Computed values

When cubic CoNiZnGe (space group F-43m, no. 216) is calculated with PBEsol, the bulk modulus B is 187 GPa.

When a substitutional As impurity at the Ge site (As(Ge)) in hexagonal Mg₃PdAl₃Ge₂ (space group P-62m, no. 189) (25% As) is calculated with HSE06, the N(E) within ~0.4 eV of EF is 0.141 states/eV per atom.

When a substitutional In impurity at the Ag site (In(Ag)) in trigonal AgCuAl₃ (space group P-3m1, no. 164) (1 in 8) is calculated with r2SCAN, the unit-cell parameter a is 4.222 Å, the c lattice constant is 10.66 Å, the average bond length at the dopant site (11 nearest neighbors) is 2.923 Å and the ΔV/V (per-atom volumes) is 2.215 %.

Measurements on BaCrO4 (Pnma) find a = 9.117, b = 5.526, c = 7.335 Å (powder X-ray diffraction at ambient conditions, on the paper's own axes) and a density of 4.5 g/cm³ (hashemite). We ran HSE06 on BaCrO4 (space group Pnma) and found that its unit-cell parameter a is 9.075 Å, its unit-cell parameter b is 5.611 Å, its c lattice constant is 7.357 Å, its crystallographic density Dx is 4.492 g cm⁻³, its nearest-neighbor distance averaged over all atoms is 1.807 Å and its minimum interatomic distance is 1.613 Å.